Calculated properties

Zn2STe in P3m1, at 0.5 GPa by PET-OMat-S+D3(BJ) (machine-learned potential) => κ_l,avg (300 K) 7.284 W/(m·K), κ_L (⊥ c, 300 K) 7.814 W/(m·K), lattice thermal conductivity in the c direction at 300 K 6.223 W/(m·K), κ_l,avg (300 K, no isotope scattering) 7.517 W/(m·K)
Ruddlesden-Popper Sr₂TiO₄, -1.5% uniaxial strain parallel to [001] by PET-MAD-S 1.6 (machine-learned potential) => κ_l,avg (300 K) 5.822 W/(m·K), κ_L (⊥ c, 300 K) 6.485 W/(m·K), lattice thermal conductivity in the c direction at 300 K 4.496 W/(m·K), κ_l,avg (300 K, no isotope scattering) 5.840 W/(m·K); vs observed: Sr2TiO4 (I4/mmm): thermal conductivity 2.9 W/(m K) (film, 200 nm, along c, 295 K, time-domain thermoreflectance)
rock salt CaS in Fm3̄m, biaxially strained by -1.6% in the (111) plane by PET-OMat-S (machine-learned potential) => κ_l,avg (300 K) 26.19 W/(m·K), κ_L (⊥ c, 300 K) 26.20 W/(m·K), lattice thermal conductivity in the c direction at 300 K 26.16 W/(m·K), κ_l,avg (300 K, no isotope scattering) 28.21 W/(m·K)
Be2SeS in P-4m2, 4 + 4 superlattice by PET-OMAD-S (machine-learned potential) => κ_l,avg (300 K) 62.98 W/(m·K), κ_L (⊥ c, 300 K) 76.50 W/(m·K), lattice thermal conductivity in the c direction at 300 K 35.95 W/(m·K), κ_l,avg (300 K, no isotope scattering) 89.32 W/(m·K)